When AlIn6GaN8 (P3m1) is calculated with PET-OMAD-S (machine-learned potential), the single-crystal elastic constant C44 is 47.10 GPa, the ν$_{VRH}$ is 0.326, the estimated Vickers hardness (empirical correlation) is 8.338 GPa, the speed of sound (longitudinal, polycrystalline) is 5.745 km/s, the aggregate shear-wave velocity V$_S$ is 2.918 km/s and the Debye temperature from elastic constants is 400.5 K.

When Ir$_3$Si$_2$ (C2/m) is calculated with r2SCAN meta-GGA, the theoretical energy gap is 0.00 eV.

When TaIrSi (F-43m) is calculated with WC, the theoretical lowest direct band-gap energy E$_{dir}$ is 1.367 eV.

We ran HSE06 hybrid DFT on ZnSnAs$_2$ (I$\bar{4}$2d) (on the lattice of ZnSnP2) and found that its theoretical energy gap is 1.29 eV. Measurements on unstrained ZnSnAs2 (I-42d) find a band gap of 0.7 eV (polycrystal, thermal gap from Arrhenius slope of high-temperature conductivity).